Computed values

Crystal  Space group  Method  Average volume per atom [A^3/atom]  experiment
lead metastannate  No. 140  GGA-PBEsol  13.5  PbSnO3 (Fd-3m): volume 15.39 Å³/atom (diffraction)